{"formula": "CrTaSe4", "sg": "No. 187", "xc": "DFT (PBE)", "remark": "doubtful: it includes the strain energy of another functional's geometry", "E_form [eV/atom]": -0.59}
{"formula": "rutile HfO2", "sg": "P42/mnm", "experimental value": "HfO2 (P21/c): volume = 11.53 Å³/atom (diffraction)", "xc": "SevenNet-l3i5+D3(BJ) (machine-learned potential)", "average volume per atom [Å^3/atom]": 12.6}
{"formula": "ordered Ga0.125In0.875N", "sg": "No. 25", "xc": "TPSS", "calculated band-gap energy [eV]": 0.00}
{"formula": "ordered Ge0.7Si0.3", "sg": "No. 160", "xc": "GFN1-xTB (tight binding)", "elastic constant C33 [GPa]": 132.4, "elastic constant C44 [GPa]": 33.58}
{"formula": "tantalum mononitride", "sg": "No. 194", "case": "-4.5% (0001) biaxial strain", "xc": "PET-OMat-S (machine-learned potential)", "strain energy Es [meV per atom]": 101.9, "mean in-plane stress (negative in compression) [GPa]": -36.18}
{"formula": "cubic perovskite barium tin oxide", "case": "uniaxial strain ε = +1% along [001]", "experimental value": "unstrained BaSnO3 (cubic perovskite, Pm-3m): smallest direct gap = 3.5 eV (approximate)", "xc": "RPBE", "calculated smallest direct gap [eV]": 0.714}
{"formula": "BaSrCrBiSe6", "sg": "No. 216", "xc": "DFT (PBE)", "average volume per atom [Å^3/atom]": 29.2}
{"formula": "Zr2CN", "sg": "P4/mmm", "case": "-1.5% biaxial strain in the (100) plane", "xc": "PET-MAD-S 1.6 (machine-learned potential)", "lowest zone-centre optic mode frequency (negative when imaginary) [1/cm]": 194.1}
{"formula": "calcium tin oxide", "sg": "No. 221", "case": "lattice fixed to that of SrSnO3", "xc": "r2SCAN meta-GGA", "electron band mass [m_0]": 0.23}
{"formula": "2H-elemental silver", "case": "starting from hexagonal close packing", "experimental value": "volume = 17.81 Å³/atom (diffraction)", "xc": "MACE-MPA-0 (machine-learned potential)", "average volume per atom [Å^3/atom]": 18.0}
{"formula": "Cd2AsBr", "case": "2D sheet", "xc": "HSE06 hybrid DFT", "calculated smallest direct gap [eV]": 0.612}
{"formula": "wurtzite magnesia", "case": "uniaxial strain ∥ [11-20]: +1.6%, transverse dimensions constant", "xc": "DFT (PBEsol)", "strain energy Es [meV per atom]": 1.637, "stress along the uniaxial loading direction (positive for tension) [GPa]": 3.024}
{"formula": "tungsten", "experimental value": "bulk modulus = 310 GPa (bcc, 298 K)", "xc": "revPBE", "bulk modulus B [GPa]": 305}
{"formula": "famatinite Cu3SbS4", "sg": "No. 121", "case": "+0.75% (001) biaxial strain", "experimental value": "unstrained Cu3SbS4 (I-42m): volume = 19.49 Å³/atom (diffraction)", "xc": "r2SCAN meta-GGA", "average volume per atom [Å^3/atom]": 19.5}
{"formula": "chromium monophosphide", "sg": "No. 194", "experimental value": "CrP (Pnma): volume = 12.47 Å³/atom (diffraction)", "xc": "DFT-LDA", "average volume per atom [Å^3/atom]": 11.7}
{"formula": "Bi2TiAlO6", "sg": "No. 123", "xc": "WC", "mean density of states in a window of roughly ±0.2 eV centred on EF [states/eV per atom]": 0.287}
{"formula": "In3B5As8", "sg": "Pm", "xc": "PET-MAD-S 1.6 (machine-learned potential)", "G_VRH [GPa]": 25.53, "E_VRH [GPa]": 59.37, "Hill-averaged Poisson ratio": 0.163, "longitudinal wave velocity of the polycrystalline aggregate [km/s]": 3.474, "polycrystalline shear wave velocity [km/s]": 2.205, "θD from the mean sound velocity [K]": 267.2}
{"formula": "CaCdGeP2", "sg": "No. 186", "case": "uniaxial strain ∥ [11-20]: +2%, transverse dimensions constant", "xc": "r2SCAN meta-GGA", "strain energy Es [meV per atom]": 2.874, "stress along the uniaxial loading direction (positive for tension) [GPa]": 1.939}
{"formula": "Mg2TiB6", "sg": "C2/m", "xc": "DFT (PBE)", "mass per unit volume [g/cc]": 3.232, "mean NN distance [Å]": 1.978, "a [Å]": 8.623, "lattice parameter b [Å]": 3.062, "length of lattice vector c [Å]": 6.298, "conventional-cell β [degrees]": 94.61}
{"formula": "K2PbGeO4", "sg": "No. 5", "xc": "DFT (PBEsol)", "a [Å]": 7.962, "lattice parameter b [Å]": 7.380, "length of lattice vector c [Å]": 5.952, "mass per unit volume [g/cc]": 4.988, "mean NN distance [Å]": 2.077, "conventional-cell β [degrees]": 126.5}
{"formula": "AgAl5S8", "sg": "No. 216", "case": "under 12 GPa", "xc": "mBJ", "calculated smallest direct gap [eV]": 2.232}
{"formula": "ordered Hg0.8Zn0.2S", "sg": "No. 160", "xc": "DFT (PBE)", "average volume per atom [Å^3/atom]": 25.5}
{"formula": "MgZn3S4", "sg": "Pmc21", "xc": "SevenNet-l3i5+D3(BJ) (machine-learned potential)", "E_form [eV/atom]": -1.02}
{"formula": "Zn3InScO6", "sg": "No. 160", "xc": "MACE-MPA-0 (machine-learned potential)", "G_VRH [GPa]": 46.24, "E_VRH [GPa]": 124.0, "elastic constant C11 [GPa]": 203.7, "elastic constant C12 [GPa]": 121.4, "elastic constant C13 [GPa]": 77.46, "elastic constant C33 [GPa]": 208.0}
{"formula": "TaSiC2", "sg": "P3m1", "xc": "DFT (PBE)", "mass per unit volume [g/cc]": 7.767, "mean NN distance [Å]": 1.969, "a [Å]": 3.217, "length of lattice vector c [Å]": 5.557, "mean Ta-site bond distance (CN = 4) [Å]": 2.090}
{"formula": "CdSn3O4", "sg": "No. 8", "xc": "rev-vdW-DF2", "a [Å]": 5.148, "lattice parameter b [Å]": 4.570, "length of lattice vector c [Å]": 11.40, "mass per unit volume [g/cc]": 6.692, "mean NN distance [Å]": 2.160, "conventional-cell β [degrees]": 99.88}
{"formula": "defect chalcopyrite cadmium indium telluride", "experimental value": "CdIn2Te4 (I-42m): highest zone-centre phonon = 169 cm⁻¹ (infrared reflectivity)", "xc": "r2SCAN meta-GGA", "remark": "without LO-TO splitting", "highest Γ-point phonon frequency [1/cm]": 172}
{"formula": "LuReNiAl", "sg": "No. 216", "case": "+3.6% (001) biaxial strain", "xc": "DFT (PBEsol)", "mean density of states in a window of roughly ±0.2 eV centred on EF [states/eV per atom]": 0.836, "strain energy Es [meV per atom]": 20.46, "mean in-plane stress (negative in compression) [GPa]": 6.237}
{"formula": "GaAlP2", "sg": "P-4m2", "xc": "PBE+D3", "remark": "without LO-TO splitting", "highest Γ-point phonon frequency [1/cm]": 437}
{"formula": "2H-WSe2", "sg": "P63/mmc", "case": "+1% biaxial strain in the (0001) plane", "experimental value": "WSe2 (monolayer, P63/mmc): hole mass = 0.45 m_e (monolayer, temperature dependence of Shubnikov-de Haas oscillation amplitude)", "xc": "GLLB-SC", "directionally averaged hole effective mass (harmonic mean) [m_0]": 0.808}
{"formula": "ordered Sc0.5In0.5N", "sg": "No. 187", "xc": "DFT (PBEsol)", "E_form [eV/atom]": -0.89}
{"formula": "Sc2O2Te", "sg": "I4/mmm", "case": "on the lattice of Sc2O2Se", "xc": "DFT (PBEsol)", "calculated band-gap energy [eV]": 0.00}